1. monoclinic Co4RuSi10 in C2/m, uniaxial strain ∥ [010]: -1.5%: PBE unit-cell parameter a 12.30 Å, lattice constant b 3.752 Å, c-axis lattice parameter 9.266 Å, density ρ 5.202 g/cm³, mean nearest-neighbour (NN) spacing 2.306 Å, d_min(Co–first shell) 2.280 Å
2. trigonal Pd4HfTe5Se5 in P3m1: r2SCAN+rVV10 unit-cell parameter a 3.883 Å, c-axis lattice parameter 26.98 Å, density ρ 7.719 g/cm³, mean nearest-neighbour (NN) spacing 2.651 Å
3. monoclinic Al2Ga5InSb8 in Cm: PBEsol unit-cell parameter a 29.69 Å, lattice constant b 4.358 Å, c-axis lattice parameter 7.534 Å, density ρ 5.254 g/cm³, mean nearest-neighbour (NN) spacing 2.660 Å, conventional unit cell angle β 104.7 degrees
4. LaFe4Ni5In2 in P4/mbm: PBE unit-cell parameter a 8.465 Å, c-axis lattice parameter 4.877 Å
5. rhombohedral Ga2Ni9Sm in R-3m: PBE unit-cell parameter a 4.863 Å, c-axis lattice parameter 22.96 Å
6. orthorhombic Zn5Fe8B4 in Cmmm: PBE unit-cell parameter a 8.359 Å, lattice constant b 15.40 Å, c-axis lattice parameter 2.756 Å
7. TiGeSi in P2, at 4 GPa: PBE unit-cell parameter a 4.877 Å, lattice constant b 8.363 Å, c-axis lattice parameter 4.962 Å, density ρ 5.597 g/cm³, mean nearest-neighbour (NN) spacing 2.573 Å, d_min(Si–first shell) 2.566 Å
8. trigonal AlB5N5P in P3m1: r2SCAN+D3(BJ) unit-cell parameter a 2.652 Å, c-axis lattice parameter 20.05 Å, density ρ 2.476 g/cm³, mean nearest-neighbour (NN) spacing 1.608 Å
9. orthorhombic W2O3Te3 in Cmm2, pressurized to 4 GPa: r2SCAN unit-cell parameter a 7.370 Å, lattice constant b 9.956 Å, c-axis lattice parameter 5.298 Å, density ρ 6.821 g/cm³, mean nearest-neighbour (NN) spacing 2.118 Å, mean first-shell distance ⟨R⟩ for the Te site 2.672 Å
10. hexagonal NiCeAs in P6_3/mmc: PBEsol unit-cell parameter a 4.042 Å, c-axis lattice parameter 7.857 Å, density ρ 8.177 g/cm³, mean nearest-neighbour (NN) spacing 2.573 Å
11. trigonal ZnMgSSe in P3m1, biaxial ε∥ = +3%, (0001) plane: PBE unit-cell parameter a 4.154 Å, c-axis lattice parameter 6.504 Å, density ρ 3.429 g/cm³, mean nearest-neighbour (NN) spacing 2.477 Å, d_min(Se–first shell) 2.483 Å, longest Se–X distance (X = first-shell neighbor) 2.559 Å
12. trigonal AlInP2 in P3m1: PBE unit-cell parameter a 4.041 Å, c-axis lattice parameter 13.31 Å, density ρ 3.594 g/cm³, mean nearest-neighbour (NN) spacing 2.447 Å, d_min(P–first shell) 2.381 Å, longest P–X distance (X = first-shell neighbor) 2.584 Å
13. InGa4N5 in R3m: PBE unit-cell parameter a 3.284 Å, c-axis lattice parameter 40.47 Å, density ρ 6.111 g/cm³, mean nearest-neighbour (NN) spacing 1.978 Å
14. MgZnSe2 in P3m1, +1.6% biaxial strain in the (0001) plane: PBEsol unit-cell parameter a 4.151 Å, c-axis lattice parameter 6.629 Å, density ρ 4.156 g/cm³, mean nearest-neighbour (NN) spacing 2.487 Å, d_min(Mg–first shell) 2.545 Å, longest Mg–X distance (X = first-shell neighbor) 2.587 Å
15. cubic BiTiO3 in Pm-3m: r2SCAN unit-cell parameter a 3.938 Å, density ρ 8.287 g/cm³, mean nearest-neighbour (NN) spacing 2.132 Å
16. tetragonal LiInO in P4/mmm: LDA unit-cell parameter a 2.931 Å, c-axis lattice parameter 4.423 Å, density ρ 6.021 g/cm³, mean nearest-neighbour (NN) spacing 2.119 Å, d_min(Li–first shell) 2.072 Å, longest Li–X distance (X = first-shell neighbor) 2.072 Å
17. tetragonal Sr6CN2Te in P4/mmm, pressurized to 4 GPa: PBEsol unit-cell parameter a 4.885 Å, c-axis lattice parameter 9.875 Å, density ρ 4.885 g/cm³, mean nearest-neighbour (NN) spacing 2.640 Å, d_min(N–first shell) 2.440 Å, longest N–X distance (X = first-shell neighbor) 2.498 Å
18. tetragonal Al2Co4NbTi in P-4m2, biaxial ε∥ = -1%, (001) plane: PBE unit-cell parameter a 3.529 Å, c-axis lattice parameter 8.195 Å, density ρ 7.005 g/cm³, mean nearest-neighbour (NN) spacing 2.495 Å, d_min(Co–first shell) 2.495 Å, longest Co–X distance (X = first-shell neighbor) 2.740 Å
19. rhombohedral Ga2InBiO6 in R3: PBE unit-cell parameter a 5.412 Å, c-axis lattice parameter 14.69 Å, density ρ 7.474 g/cm³, mean nearest-neighbour (NN) spacing 2.047 Å, d_min(Ga–first shell) 1.976 Å, longest Ga–X distance (X = first-shell neighbor) 2.119 Å
20. rhombohedral CdPbSeTe in R3m, pressurized to 8 GPa: PBE unit-cell parameter a 4.195 Å, c-axis lattice parameter 20.32 Å, density ρ 8.463 g/cm³, mean nearest-neighbour (NN) spacing 2.883 Å, d_min(Te–first shell) 2.941 Å, longest Te–X distance (X = first-shell neighbor) 3.109 Å
21. monoclinic SnGe4SiN8 in Pm: PBEsol unit-cell parameter a 8.060 Å, lattice constant b 3.107 Å, c-axis lattice parameter 8.153 Å, density ρ 5.133 g/cm³, mean nearest-neighbour (NN) spacing 1.821 Å, conventional unit cell angle β 119.5 degrees
22. monoclinic Na2H3CO4F in P2_1/m, biaxial ε∥ = -2%, (010) plane: r2SCAN unit-cell parameter a 4.919 Å, lattice constant b 6.264 Å, c-axis lattice parameter 6.963 Å, density ρ 2.329 g/cm³, mean nearest-neighbour (NN) spacing 1.354 Å, d_min(Na–first shell) 2.316 Å
23. epsilon-SnAg3 in Pmmn: PBE unit-cell parameter a 4.889 Å, lattice constant b 6.090 Å, c-axis lattice parameter 5.219 Å, density ρ 9.454 g/cm³, mean nearest-neighbour (NN) spacing 2.980 Å, d_min(Ag–first shell) 2.973 Å; vs experimental value: a = 4.78, b = 5.968, c = 5.184 Å (diffraction, on the paper's own axes), density 9.93 g/cm³ (Cu3Ti type (oP8))
24. monoclinic PdPtSe4 in P2_1/c, uniaxial strain ∥ [001]: +0.8%: PBEsol unit-cell parameter a 7.724 Å, lattice constant b 5.732 Å, c-axis lattice parameter 5.911 Å, density ρ 7.836 g/cm³, mean nearest-neighbour (NN) spacing 2.426 Å, d_min(Se–first shell) 2.402 Å